DFT results

compound; symmetry; case; theory; remark; result; experiment
RuPd2Co3Si3; Amm2; +2.25% shear strain between [001] and [100]; DFT-LDA; -; "DOS near E_F (about ±0.2 eV) 0.994 states/eV per atom; spin polarization P close to the Fermi level -10.54 %; largest local magnetic moment (spin contribution) 0.273 Bohr magnetons"; -
Nb3TaS8; P2/m; under biaxial strain of +1.5% in the (001) plane; DFT (PBEsol); -; "distance from niobium to the furthest atom in its first coordination sphere 2.527 Å; perpendicular strain ε_⊥ along the (001) normal -1.487 %"; -
Al3Ga2InP6; P31m; -; r²SCAN+D3(BJ); -; "harmonic mean of the directional hole effective masses 0.340 m_e; polycrystalline shear modulus in the Voigt-Reuss-Hill approximation 49.09 GPa; polycrystalline Young's modulus (Hill) 124.2 GPa; elastic stiffness constant C11 160.5 GPa; elastic stiffness constant C12 60.25 GPa"; -
Li3MnGe4; P-1; -; DFT (PBE); -; average volume per atom 16.5 Å3/atom; -
InZn; Pmma; fixed MgZn cell; BLYP; without LO-TO splitting; highest-frequency Γ mode without LO–TO splitting 223 cm-1; -
Al2SeS; P-6m2; -2.4% biaxial strain in the (0001) plane; GW (G0W0@PBE); -; calculated electronic band gap 2.33 eV; -
Al5YN6; P3m1; -; HSE06@PBE; -; calculated direct band gap 3.926 eV; -
VMoS4; -; freestanding sheet, fixed HfVS4 cell; DFT (PBEsol); -; total magnetic moment per atom 0.08 μB per atom; -
silicon; C2/m; uniaxially strained by +1.2% along [100]; GFN1-xTB (tight binding); without LO-TO splitting; highest-frequency Γ mode without LO–TO splitting 462 cm-1; unstrained Si (diamond cubic, Fd-3m): highest zone-centre phonon = 520 cm⁻¹ (single crystal, micro-Raman)
HfPbO2S; P4/mmm; -; PW91; -; calculated direct band gap 1.502 eV; -
ZnCdCu2O4; P4/mmm; -; WC; -; DOS near E_F (about ±0.2 eV) 0.489 states/eV per atom; -
Zr4AlIn; P-6m2; -; DFT (PBEsol); -; DOS near E_F (about ±0.2 eV) 1.003 states/eV per atom; -
Bi4SeTe5; Cm; -; PBE+D3(BJ); doubtful; DOS near E_F (about ±0.2 eV) 0.042 states/eV per atom; -
Ga3In3N4As2; P3m1; under biaxial strain of -0.5% in the (10-10) plane; WC; -; DOS near E_F (about ±0.4 eV) 0.076 states/eV per atom; -
Pd3Au3Al2; R-3m; -; MACE-MPA-0 (machine-learned potential); without LO-TO splitting; highest-frequency Γ mode without LO–TO splitting 270 cm-1; -
CrMo3N4; C2/m; -; PET-OMat-S (machine-learned potential); -; bulk modulus B_0 302 GPa; -
AgTe3; Im-3m; +0.75% uniaxial strain along [111]; revPBE+D3(BJ); doubtful; "DOS near E_F (about ±0.2 eV) 0.413 states/eV per atom; Fermi velocity averaged over the Fermi surface 8.094 10⁵ m/s"; -
CrGeTe2; Pnnm; +1.6% biaxial strain in the (001) plane, other dimensions held; DFT (PBE); -; total magnetic moment per atom 1.00 μB per atom; -
spinel CdCr2O4; Fd-3m; spins ferromagnetic; DFT (PBEsol); -; average volume per atom 11.3 Å3/atom; CdCr2O4 (Fd-3m): volume = 11.34 Å³/atom (diffraction)
K6MnO4; P63mc; -; PET-OMat-S (machine-learned potential); -; average volume per atom 19.9 Å3/atom; -
RuBiO3; R-3; -; optB88-vdW; doubtful: it includes the strain energy of another functional's geometry; formation enthalpy -1.14 eV per atom; -
Cu; Fm-3m; +2.4% uniaxial strain along [111], other dimensions held; revTPSS; -; "DOS near E_F (about ±0.2 eV) 0.298 states/eV per atom; Fermi velocity averaged over the Fermi surface 10.96 10⁵ m/s; strain energy E_s 4.687 meV/atom; axial stress under uniaxial loading (tensile positive) 6.523 GPa"; -
TaS2; P63/mmc; on the lattice of TaSe2; DFT (PBE); -; DOS near E_F (about ±0.2 eV) 0.813 states/eV per atom; -
B2 cobalt aluminide; Pm-3m; under biaxial strain of +0.5% in the (001) plane; EAM (force field); -; average volume per atom 13.1 Å3/atom; -
GaScS3; P3m1; under 0.5 GPa; PBE+D3(BJ); doubtful; shortest S–X distance (X in the first shell) 2.220 Å; -
SnAs2CSe5; P3m1; -; DFT (PBE); doubtful: the gap is so narrow that the bands may be crossed or inverted; calculated direct band gap 0.080 eV; -
Sn2Zr2SrBa3O12; I4mm; -; DFT (PBE); -; calculated direct band gap 2.516 eV; -
VSrP2; I4/mmm; -; optB88-vdW; -; DOS near E_F (about ±0.2 eV) 0.584 states/eV per atom; -
MoReS4; P-6m2; -; PET-OMAD-S (machine-learned potential); doubtful: it includes the strain energy of another functional's geometry; formation enthalpy -0.67 eV per atom; -
Al2In4P3As3; Pmm2; under biaxial strain of -2% in the (001) plane; HSE06@PBE; -; calculated electronic band gap 1.41 eV; -
ZrHfN2; P4/mmm; uniaxially strained by -2% along [100]; DFT (PBEsol); -; minimum optical phonon frequency ω_min at the Γ point (imaginary modes negative) 177.2 cm-1; -
S; P3121; -; RPBE; doubtful: it relaxed to a cell whose proportions differ from the given one's by over 8%; calculated electronic band gap 2.36 eV; S (Fddd): band gap = 2.6 eV (300 K)